Relaxed structures from a DFT study of Ag on Sn's site in SnO2 (P42/mnm)

They can include metastable forms and reference structures, such as a clean host or a free molecule. Learned potentials proposed many of the starting structures, and made any amorphous part.

The host's own cell (SnO2), relaxed in HSE06 with the lattice held:
{"group": "P4_2/mnm", "cell": {"a": 4.759, "c": 3.201}, "sites": [["O", "4f", 0.1937, 0.8063, 0.5], ["Sn", "2a", 0, 0, 0]]}

The host's own cell (SnO2), relaxed in DD-RSH-CAM with the lattice held:
{"group": "P4_2/mnm", "cell": {"a": 4.759, "c": 3.201}, "sites": [["O", "4f", 0.1932, 0.8068, 0.5], ["Sn", "2a", 0, 0, 0]]}
